| Formula | Space group | System | Functional | Result | measured |
|---|---|---|---|---|---|
| Ga₃AlAsSb₃ | Pmm2, orthorhombic | +1.2% biaxial strain parallel to (100) | DFT-HSE06 | computed smallest direct gap 0.728 eV; energy difference ΔE with respect to the unstrained lattice 3.301 meV/atom; average in-plane normal stress (+ tensile, − compressive) 1.484 GPa | - |
| Ag₂PbCl₄ | C2/m, monoclinic | lattice parameters set to Ag₂PbBr₄ values | DD-RSH-CAM | computed smallest direct gap 5.392 eV | - |
| CsLiGa₂S₄ | I4̄, tetragonal | - | GAM | computed smallest direct gap 2.203 eV | - |
| LuAgSSe | R-3m | +1.5% biaxial strain in the (11-20) plane | HISS | computed smallest direct gap 2.705 eV | - |
| Zn₃Se₂Te | Imm2, orthorhombic | (001) biaxial strain, ε∥ = +3%, ε⊥ = 0 | LC-ωPBE | computed smallest direct gap 6.347 eV | - |
| AlSbO3 | R3m | - | M06-HF | computed smallest direct gap 10.67 eV | - |
| thallium(I) orthovanadate (Tl₃VO₄) | Imm2, orthorhombic | - | DFT-HSE06 | computed smallest direct gap 3.815 eV | - |
| chalcopyrite cadmium germanium diphosphide | - | - | DFT-HSE06 | computed smallest direct gap 1.670 eV | band gap = 1.8 eV |
| HfGe₃Si₂N₈ | R3m, rhombohedral | - | revPBE0+SOC | computed smallest direct gap 3.698 eV | - |
| RbMgTlF₄ | I4mm, tetragonal | (001) biaxial strain, ε∥ = +2.4%, ε⊥ = 0 | PBE0+SOC | computed smallest direct gap 5.976 eV | - |
| GaAl₃As₂PSb | Cm, monoclinic | - | DFT-HSE06 | computed smallest direct gap 1.220 eV | - |
| Y₂AlInI₈ | P1̄, triclinic | - | v2-sregTM | computed smallest direct gap 0.895 eV | - |
| Cu₂CdSiSTe₂Se | Cm, monoclinic | [100]–[010] shear strain: +1.2% | DFT-HSE06 | computed smallest direct gap 1.271 eV; energy difference ΔE with respect to the unstrained lattice 0.180 meV/atom; shear stress τ 0.193 GPa | - |
| KNa₂BiBr₆ | R3, rhombohedral | (0001) biaxial strain, ε∥ = +1.6%, ε⊥ = 0 | DFT-r2SCAN | computed smallest direct gap 4.074 eV | - |
| CdAlBiS | R3m, rhombohedral | - | DFT-HSE06 | computed smallest direct gap 0.217 eV | - |
| Rb₄MgP₂ | R3̄m, rhombohedral | - | r2SCAN-L | computed smallest direct gap 0.784 eV | - |
| K₃ScNb₂O₈ | P3̄m1, trigonal | - | SCAN+rVV10 | computed smallest direct gap 4.539 eV | - |
| Ca₂Mg₂AsS₂Cl | Imm2, orthorhombic | - | HSE03 | computed smallest direct gap 2.599 eV; hole conductivity effective mass (directional harmonic mean) 0.582 m_0 | - |
| CdZn₅Se₆ | P3m1, trigonal | - | DFT-r2SCAN | computed smallest direct gap 1.465 eV | CdZn5Se6 (alloy, F-43m): band gap = 2.43 eV (295 K, free-exciton photoluminescence) |
| ordered In₀.₂₅Ga₀.₇₅N | Pmm2, orthorhombic | - | DFT-HSE06 | computed smallest direct gap 2.063 eV | In0.25Ga0.75N (alloy, P63mc): band gap = 2.55 eV (film, 105 nm, 295 K, optical transmission) |
| AtF₃ | Cmcm, orthorhombic | - | DD-r2SCANH | computed smallest direct gap 4.266 eV | - |
| GeZr₂TiO₈ | Cmm2, orthorhombic | - | GW (G₀W₀@HSE06) | computed smallest direct gap 4.319 eV | - |
| Ga₂AlBP₄ | Amm2, orthorhombic | -4.5% [010] uniaxial strain | DD-RSH-CAM | computed smallest direct gap 1.455 eV | - |
| K₂Ag₂SeTe | P6̄m2, hexagonal | - | DFT-HSE06 | computed smallest direct gap 0.719 eV; hole conductivity effective mass (directional harmonic mean) 0.218 m_0 | - |
| HgBe3S3Se | R3m | +2% uniaxial strain along [11-20], other dimensions held | DD-r2SCANH | computed smallest direct gap 2.654 eV | - |
| Hg2ZnSe3 | P3m1 | at 4 GPa | HSEsol | computed smallest direct gap 0.450 eV | - |
| stannic selenide (SnSe₂) | P2₁, monoclinic | - | DFT-HSE06 | computed smallest direct gap 1.905 eV | SnSe2 (CdI2 type, P-3m1): smallest direct gap = 1.62 eV (single crystal, 300 K, forbidden direct transitions, optical absorption edge) |
| MgAl2O4 spinel | Fd-3m | -0.8% biaxial strain in the (111) plane | MS-B86bl | computed smallest direct gap 5.786 eV | - |
| MgCdZn₅O₇ | R3m, rhombohedral | - | DFT-HSE06 | computed smallest direct gap 2.026 eV | - |
| LaAu5F8 | I-4m2 | on the lattice of LaAg5F8 | r2SCANh+SOC | computed smallest direct gap 1.465 eV | - |
| CsLiMgS2 | C2/m | - | HISS | computed smallest direct gap 4.777 eV | - |
| γ-trigermanium tetranitride | - | +2% [001] uniaxial strain | DFT-HSE06 | computed smallest direct gap 3.335 eV; energy difference ΔE with respect to the unstrained lattice 3.754 meV/atom; uniaxial stress (tension positive) 6.120 GPa | - |